formula, space group, system, experiment, method, remark, computed band gap [eV]
wurtzite GaP, P6_3mc, +0.75% biaxial strain in the (10-10) plane, "GaP (P63mc): band gap = 2.19 eV (nanostructure, film, 10 K, photoluminescence excitation)", HSE, -, 2.11
Ge6SiO8, F-43m, -, -, HSE, -, 3.41
Cu2ZnSnS2TeSe, Cm, -, -, HSE, -, 0.75
Cu3AsS2Se2, C2, -, -, HSE, doubtful, 0.79
CdZn3Hg2S5Se, Cm, +1.2% biaxial strain in the (001) plane, -, LDA, -, 0.25
rubidium yttrium silver sulfide RbY2AgS4, P-6m2, -, -, r²SCAN, -, 2.56
zincblende ZnS, F-43m, +4.5% shear strain between [110] and [001], "unstrained ZnS (β, F-43m): band gap = 3.6 eV (0 K)", GGA-PBEsol, -, 1.94
Ta2V3N5, P-6m2, -, -, HSE, -, 0.00
silver antimonide Ag2Sb, Fm-3m, on the lattice of Rh2Sb, -, HSE, -, 0.00
In2Al4N5As, Cm, -, -, SOGGA11, -, 0.00
rubidium lithium calcium selenide RbLiCaSe2, I-4m2, -, -, LDA, -, 2.24
InGa4BSb6, P3m1, -, -, GGA-PBEsol, -, 0.00